First-principles data

Measurements on NiScSb (F-43m) find a = 6.076 Å (half-Heusler, MgAgAs type, 300 K, powder X-ray diffraction). At the r²SCAN level, half-Heusler NiScSb in No. 216 shows a unit-cell edge length a of 6.084 Å, a ρ of 6.649 g/cm3, an average nearest-neighbor distance of 2.634 Å and a minimum interatomic distance of 2.634 Å.
According to r2SCAN+SOC, LaPt2ZnSi in P4/nmm (remark: doubtful: it includes the strain energy of another functional's geometry) has an E_form of -1.03 eV per atom.